{"formula": "NbV2Mo3Si2", "sg": "C2, no. 5", "xc": "HSE06", "calculated band gap [eV]": 0.0}
{"formula": "fluorite-type AuIn2", "case": "(311) surface, 7.9 Å film", "xc": "MGGAC", "calculated band gap [eV]": 0.0, "experiment": "bulk AuIn2 (Fm-3m): band gap 0 eV (a metal, no gap)"}
{"formula": "VWO5", "sg": "C2/c", "xc": "PBEsol+DMFT", "calculated band gap [eV]": 0.0}
{"formula": "Au3Ag2In", "sg": "Pmmn, no. 59", "case": "(100) surface, 9.6 Å film", "xc": "HISS", "calculated band gap [eV]": 0.0}
{"formula": "Zr4N3", "sg": "I4/mmm, no. 139", "case": "(100) surface, 6.8 Å film", "xc": "HSEsol", "calculated band gap [eV]": 0.0}
{"formula": "Ca6Zn5Sn", "sg": "Immm, no. 71", "case": "(100) surface, 7.7 Å film", "xc": "PBEsol", "calculated band gap [eV]": 0.0}
{"formula": "Mn3Co2", "sg": "C2/c, no. 15", "case": "(001) surface, 5.8 Å film", "xc": "PBEsol", "remark": "doubtful", "calculated band gap [eV]": 0.0}
{"formula": "IrPdNi2Si2", "sg": "P4mm, no. 99", "xc": "vdW-DF-cx", "calculated band gap [eV]": 0.0}
{"formula": "Ta6Ru5Rh", "case": "film with its surfaces parallel to the (100) planes, about 12 Å thick ({110} on the underlying tetragonal axes), with Fe for the outermost Ru", "xc": "HSE03", "calculated band gap [eV]": 0.0}
{"formula": "Ba2CN2Br2", "sg": "C2/m, no. 12", "xc": "HSEsol", "calculated band gap [eV]": 4.9}
{"formula": "HfZrAg", "sg": "P4/nmm, no. 129", "case": "(100) surface, 4.6 Å film", "xc": "HSE06", "calculated band gap [eV]": 0.0}
{"formula": "Sr2PdAuIn4", "sg": "Amm2", "case": "(010) surface, 4.6 Å film", "xc": "rev-vdW-DF2", "calculated band gap [eV]": 0.0}
{"formula": "tolovkite (IrSbS)", "xc": "PBEsol", "calculated band gap [eV]": 1.3}
{"formula": "VMo4", "sg": "C2/m, no. 12", "case": "(100) surface, 12.6 Å film", "xc": "PBEsol", "calculated band gap [eV]": 0.0}
{"formula": "Sc3Se", "case": "film with its surfaces parallel to the (001) planes, about 8 Å thick, with Al for the outermost Sc", "xc": "HSE06", "calculated band gap [eV]": 0.0}
{"formula": "BaPt3", "sg": "R-3m, no. 166", "case": "(11-20) surface, 4.5 Å film", "xc": "r2SCAN+SOC", "remark": "doubtful: the gap is so narrow that the bands may be crossed or inverted", "calculated band gap [eV]": 0.1}
{"formula": "scheelite LuVO4", "xc": "r2SCANh", "calculated band gap [eV]": 3.8, "experiment": "LuVO4 (I41/amd): band gap 3.8 eV (single crystal)"}
{"formula": "EuCdSn", "sg": "P63mc, no. 186", "xc": "v2-sregTM", "calculated band gap [eV]": 0.0}
{"formula": "MnFe8Pd3", "sg": "Pmmm, no. 47", "xc": "HSEsol", "calculated band gap [eV]": 0.0}
{"formula": "Ti2Ni2Sn", "sg": "P42/mnm, no. 136", "case": "(100) surface, 13.5 Å film", "xc": "LDA", "calculated band gap [eV]": 0.0}
{"formula": "hexagonal LaBr3", "sg": "P63/m, no. 176", "case": "(0001) surface, 11.1 Å film", "xc": "sX-LDA", "calculated band gap [eV]": 4.1, "experiment": "bulk LaBr3 (P63/m): band gap 5.9 eV"}
{"formula": "Nb8Fe", "sg": "Fmmm, no. 69", "xc": "HISS", "calculated band gap [eV]": 0.0}
{"formula": "PbTe2", "sg": "Pnnm, no. 58", "case": "(001) surface, 9.5 Å film", "xc": "r2SCAN", "calculated band gap [eV]": 0.8}
{"formula": "Pd4Sn", "sg": "Fdd2, no. 43", "case": "(100) surface, 4.8 Å film", "xc": "HISS", "calculated band gap [eV]": 0.0}
{"formula": "LaCuIn2", "sg": "Cmcm, no. 63", "case": "(100) surface, 9.0 Å film", "xc": "HSE06", "calculated band gap [eV]": 0.0}
{"formula": "ScSH", "sg": "P-6m2, no. 187", "case": "(11-20) surface, 8.7 Å film", "xc": "LDA", "calculated band gap [eV]": 1.4}
{"formula": "Co2Ag3Cu", "sg": "P3m1", "case": "(11-20) surface, 4.0 Å film", "xc": "HSE06", "calculated band gap [eV]": 0.0}
{"formula": "Sc5Co2", "sg": "C2/c", "case": "(001) surface, 6.3 Å film", "xc": "HSE06", "calculated band gap [eV]": 0.0}
{"formula": "Ag2GeTe3", "sg": "Cc, no. 9", "case": "(010) surface, 6.7 Å film", "xc": "mBEEF", "calculated band gap [eV]": 0.3, "experiment": "bulk Ag2GeTe3 (phase not stated): band gap 0.25 eV (electrical)"}
{"formula": "Cu3Ta2O8", "sg": "P-1", "xc": "AM05", "remark": "not the ground state", "calculated band gap [eV]": 0.0}
{"formula": "Hf2ZrSSe5", "sg": "Cm, no. 8", "xc": "HSE06+D3", "calculated band gap [eV]": 1.2}
{"formula": "Ti3Au4Al", "sg": "I4/mmm, no. 139", "case": "(100) surface, 4.4 Å film", "xc": "HSE06", "calculated band gap [eV]": 0.0}